Formula & Symmetry & System & experiment & Method & Remark & Result \\
\hline
bridgmanite (MgSiO3) & Pnma & Sn substituting for Si, 25% Sn & undoped MgSiO3 (enstatite, Pbca): band gap 8.8 eV (300 K, normal-incidence specular reflectance) & evGW0@r²SCAN & - & calculated maximum gap around the Fermi energy 7.391 eV; calculated HOMO-LUMO energy gap ΔE$_{HL}$ 7.391 eV \\
FeNa$_2$Br$_4$ & #65 & point defect Cl$_{\mathrm{Br}}$ (5-fold site), 12.5% Cl substitution & - & TASK & - & net μ$_{spin}$ per cell 8 μ_B; highest spin moment of any atom 3.704 μ_B \\
LaMg$_2$Ca & #225 & - & - & DFT-r2SCAN & - & length of lattice vector a 7.955 angstrom \\
Mn$_5$CuS$_8$ & #216 & point defect V$_{\mathrm{S}}^{0}$ (next to 1 Cu and 3 Mn), 28-atom supercell & - & HISS & - & highest spin moment of any atom 4.045 μ_B \\
TaC & #139 & point defect P$_{\mathrm{C}}$, biaxial ε$_∥$ = -1.6% on (001), doping level 1/16 & - & PET-OMAD-S (machine-learned potential) & - & substitution energy 2.16 eV \\
monoclinic As2Se3 & P21/c & I substituting for Se (site 2 of 3), 1 in 24 & undoped As2Se3 (P21/c): band gap 2.1 eV (crystalline) & HSE06+SOC & doubtful & calculated maximum gap around the Fermi energy 1.002 eV \\
CrMn$_4$O$_8$ & #12 & point defect Zn$_{\mathrm{Mn}}$ (site 2 of 3), 1/8 substitution & - & DFT-PBEsol & not the ground state & substitution energy 0.21 eV \\
(110) TaRb$_2$F$_2$Br$_4$ surface & #12 & thickness t = 11.9 Å & - & DFT-r2SCAN & - & surface energy γ 0.07 J/m^2 \\
InCrO3 & Pnma & - & - & DFT-HSE06 & not the ground state & ΔH$_f$ -1.94 eV per atom \\
(001) In$_4$Ag$_5$ surface & #2 & thickness t = 8.8 Å & - & optPBE-vdW & - & vacuum work function 4.28 eV \\
AgSc$_3$CdMg & #139 & - & - & MACE-MPA-0 (machine-learned potential) & - & speed of sound (shear waves, polycrystal) 2.518 km/s; Debye temperature from elastic constants 299.2 K \\
(11$\bar{2}$0) Al$_5$CuNi$_2$ surface & #160 & thickness t = 4.2 Å & - & r²SCAN+rVV10 & - & vacuum work function 4.46 eV \\
(111) Zn$_3$Mo surface & #221 & thickness t = 6.6 Å & - & DFT-HSE06 & - & calculated bandgap energy 0.00 eV \\
Ti3AgTe6 & R-3 & - & - & DFT-PBEsol & - & lowest zone-center optical phonon frequency (negative if imaginary) 59.78 cm^-1 \\
BiAgBa & #194 & - & volume 32.17 Å³/atom (293 K, diffraction) & DFT-PBEsol & - & volume 31.9 Å^3/atom \\
Al$_4$ZnAg$_3$Ba$_2$ & #115 & point defect Ag$_{\mathrm{Al}}^{0}$ (site 1 of 3), 40-atom supercell & - & DFT-PBEsol & - & average DOS within approximately ±0.4 eV of the Fermi level 0.615 states/eV per atom \\
(100) AgK$_4$Cl$_5$ surface & #79 & thickness t = 14.3 Å & - & N12-SX & - & calculated smallest valence-to-conduction band gap at the same k-point 4.539 eV \\
(110) MoSi2-type Al$_2$Os surface & - & thickness t = 8.9 Å & - & DFT-PBEsol & - & surface energy γ 2.20 J/m^2 \\
TlI3 & Pnma & (001) surface, 4.8 Å film & - & HSE12 & - & conduction band minimum below the vacuum level 3.78 eV \\
CuInTe2 & I-42d & - & - & optB88-vdW & - & calculated HOMO-LUMO energy gap ΔE$_{HL}$ 0.104 eV \\
Zn$_3$Sr & #12 & point defect Al$_{\mathrm{Zn}}$ (site 3 of 3), 1/27 substitution & - & GAM & - & average DOS within approximately ±0.4 eV of the Fermi level 0.503 states/eV per atom \\
AlFeF$_6$ & #163 & point defect V$_{\mathrm{Fe}}^{0}$, 48-atom supercell & - & DFT-PBEsol & doubtful: this method may have relaxed the cell to another structure than the given one & net μ$_{spin}$ per cell 22 μ_B; highest spin moment of any atom 3.974 μ_B \\
MoAl$_2$Sr$_3$O$_9$ & #164 & point defect V$_{\mathrm{Sr}}^{0}$ (site 2 of 2), 45-atom simulation cell, with respect to the elemental phases & - & DFT-PBEsol & - & E$_f$ 8.22 eV \\
(11$\bar{2}$0) ordered In$_{0.25}$Al$_{0.75}$Sb surface & #160 & thickness t = 8.8 Å & - & DFT-HSE06 & - & calculated bandgap energy 1.33 eV \\